1. 2H-WS2 (P63/mmc), +3.6% shear strain between [1-100] and [0001]: DFT-r2SCAN theoretical E_gap 1.21 eV; vs experiment: unstrained WS2 (P63/mmc): band gap = 1.4 eV (indirect, bulk)
2. RuRhNiAg (Cmm2): DFT-PBEsol theoretical E_gap 0.00 eV
3. C8H6Se2 (P21/c): rVV10 theoretical E_gap 2.16 eV
4. Cd2Zn5Te7 (R3m): DFT-HSE06 theoretical E_gap 1.79 eV
5. monoclinic HfO2 (P21/c), -1.5% biaxial strain parallel to (001): DFT (LDA) theoretical E_gap 3.88 eV; vs experiment: unstrained HfO2 (monoclinic, P21/c): band gap = 5.8 eV
6. CuS2O7 (P-1): B3PW91 theoretical E_gap 3.87 eV
7. Li2AgTaSeS3 (Cc): PBE0 theoretical E_gap 2.20 eV
8. C12H12O4 (C2/m), pressurized to 1.5 GPa: HSE06+D3(BJ) theoretical E_gap 6.03 eV
9. CuSn2Zn3O6 (P4mm): DFT-r2SCAN (remark: doubtful: a missing or small moment may come from starting with too little spin, or none) theoretical E_gap 0.00 eV
10. Li3PO4 (Pnma), +3% biaxial strain in the (010) plane, other dimensions held: DFT-HSE06 theoretical E_gap 7.48 eV; vs experiment: unstrained Li3PO4 (Pnma): optical gap = 8.16 eV (single crystal, 293 K, optical absorption edge at K = 100 cm-1)
11. TiMo2S8 (P-3m1), same cell size and shape as ZrMo2S8: HSE06+D3(BJ) theoretical E_gap 0.75 eV
12. CuAuBi2Te6 (Cm), ε = +2.4% along [001], all other strain components zero: HISS+SOC (remark: doubtful: the gap is so narrow that the bands may be crossed or inverted) theoretical E_gap 0.13 eV
13. LuAlB2O6 (R-3), +1.6% biaxial strain parallel to (0001): DFT (LDA) theoretical E_gap 5.53 eV
14. MgMnCuPt (F-43m): LDA (VWN) (remark: not the ground state) theoretical E_gap 0.00 eV
15. Fe3Cu (P63/mmc): DFT (LDA) theoretical E_gap 0.00 eV
16. CoTaNbSb3 (I212121): DFT-r2SCAN theoretical E_gap 0.00 eV
17. Sn3S2Se (C2/c): DFT-r2SCAN theoretical E_gap 0.00 eV
18. ZrCuAl (Imma), on the lattice of TiCuAl: HSE12s theoretical E_gap 0.00 eV
19. Rh2GaAs (Pmc21): DFT-PBEsol theoretical E_gap 0.00 eV
20. K3Ba6SbAs2O3 (C2/m): HLE16 theoretical E_gap 1.05 eV
21. ZnCdTaN3 (Cm): r2SCAN-L theoretical E_gap 1.69 eV
22. Ga2Sn4BiAs (Aem2), +3.6% biaxial strain in the (001) plane, other dimensions held: DFT-HSE06 theoretical E_gap 0.00 eV
23. MgAlB4 (P6/mmm): WC theoretical E_gap 0.00 eV; vs experiment: MgAlB4 (phase not stated): band gap = 0 eV (a metal, no gap)
24. Ru6PtNi2 (P-3m1): PBEsol+SOC theoretical E_gap 0.00 eV